* SnCr₄Se₈ (F4̄3m): r²SCAN, at 300 K with vibrations mean atomic volume at T = 300 K (r²SCAN, lattice vibrations included) 23.64 Å³ per atom
* CuInTe2 (I-42d): r²SCAN, at 300 K with vibrations mean atomic volume at T = 300 K (r²SCAN, lattice vibrations included) 30.61 Å³ per atom [experimental value: volume 29.33 Å³/atom (diffraction)]
* Zn₂GeS₄ (I4̄2m): r²SCAN+rVV10, at 300 K with vibrations mean atomic volume at T = 300 K (r²SCAN, lattice vibrations included) 21.02 Å³ per atom
* sphalerite (ZnS): r²SCAN, at 300 K with vibrations mean atomic volume at T = 300 K (r²SCAN, lattice vibrations included) 19.74 Å³ per atom [experimental value: volume 19.84 Å³/atom (diffraction)]
* MnP-type RhGe: r²SCAN, at 300 K with vibrations mean atomic volume at T = 300 K (r²SCAN, lattice vibrations included) 15.28 Å³ per atom [experimental value: volume 15.01 Å³/atom (diffraction)]
* α-GeTe (R3m): r²SCAN+rVV10, at 300 K with vibrations mean atomic volume at T = 300 K (r²SCAN, lattice vibrations included) 27.51 Å³ per atom [experimental value: GeTe (Fm-3m): volume 27.16 Å³/atom (diffraction)]
* BaTi4O9 (Pmmn): r²SCAN, at 300 K with vibrations mean atomic volume at T = 300 K (r²SCAN, lattice vibrations included) 12.60 Å³ per atom
* Sb₃Te₂ (R3̄m): r²SCAN+rVV10, at 300 K with vibrations mean atomic volume at T = 300 K (r²SCAN, lattice vibrations included) 31.72 Å³ per atom
* VInO₄ (Cmcm): r²SCAN, at 300 K with vibrations mean atomic volume at T = 300 K (r²SCAN, lattice vibrations included) 13.67 Å³ per atom [experimental value: volume 13.53 Å³/atom (diffraction)]
* MoCa₃O₆ (R3̄): r²SCAN, at 300 K with vibrations mean atomic volume at T = 300 K (r²SCAN, lattice vibrations included) 13.95 Å³ per atom
* PtTi₂ (I4/mmm): r²SCAN, at 300 K with vibrations mean atomic volume at T = 300 K (r²SCAN, lattice vibrations included) 16.02 Å³ per atom
* Pd₇Fe₅ (P4/mmm): r²SCAN, at 300 K with vibrations mean atomic volume at T = 300 K (r²SCAN, lattice vibrations included) 14.12 Å³ per atom
* AlSb: r²SCAN+rVV10, at 300 K with vibrations mean atomic volume at T = 300 K (r²SCAN, lattice vibrations included) 29.36 Å³ per atom [experimental value: volume 28.86 Å³/atom (diffraction)]
* Hf₈C₅ (R3̄m): r²SCAN, at 300 K with vibrations mean atomic volume at T = 300 K (r²SCAN, lattice vibrations included) 15.34 Å³ per atom
* MnGa2S4 (I-4): r²SCAN, at 300 K with vibrations mean atomic volume at T = 300 K (r²SCAN, lattice vibrations included) 22.05 Å³ per atom [experimental value: MnGa2S4 (C2/c): volume 20.77 Å³/atom (diffraction)]
* Sc₃BiTe₂ (Immm): r²SCAN, at 300 K with vibrations mean atomic volume at T = 300 K (r²SCAN, lattice vibrations included) 26.40 Å³ per atom